Simulation summary

Compound & Space group & Case & Method & Remark & Volume [Å³ per atom] & experimental value \\
\hline
quaternary Heusler MnFeCoGa & - & +1.5% biaxial strain in the (001) plane & r²SCAN & - & 12.0 & - \\
ilmenite magnesium titanate & - & -3% uniaxial strain along [0001] & r²SCAN & - & 10.0 & unstrained MgTiO3 (R-3): volume 10.25 Å³/atom (diffraction) \\
Ca2Ni6GaC & R-3m & - & r²SCAN & - & 14.1 & - \\
trigonal Pt$_{3}$SSe$_{5}$ & P31m & +1.5% uniaxial strain along [11-20] & HSE06+D3(BJ) & doubtful: it relaxed to a cell whose proportions differ from the given one's by over 8% & 18.8 & - \\
rhombohedral KBiZr$_{2}$O$_{6}$ & R3 & - & PBEsol & - & 14.1 & - \\
NbAs & I41md & -0.75% uniaxial strain along [110] & HSE06 & - & 17.2 & unstrained NbAs (I41md): volume 17.39 Å³/atom (diffraction) \\
C4H4N8O2 & P21/c & at 1.5 GPa & PET-OMAD-S+D3(BJ) (machine-learned potential) & - & 9.0 & C4H4N8O2 (P21/c) at ambient pressure: volume 10.03 Å³/atom (153 K, diffraction) \\
MgTi3Ir4 & R-3m & - & HSE06 & - & 14.8 & - \\
trigonal ZrTi$_{2}$Pt$_{3}$Si$_{3}$ & P3m1 & -2% biaxial strain in the (0001) plane & HSE06 & - & 16.9 & - \\
hexagonal dipotassium disulfide & P$\bar{6}$2m & - & PBEsol & - & 29.6 & - \\
Mn2PtIn & F-43m & - & PBEsol & - & 15.3 & - \\
monoclinic C$_{26}$H$_{12}$Br$_{4}$FeO$_{2}$S$_{12}$ & C2/c & +2% biaxial strain in the (001) plane & rVV10 & - & 15.1 & unstrained C26H12Br4FeO2S12 (C2/c): volume 15.47 Å³/atom (296 K, diffraction) \\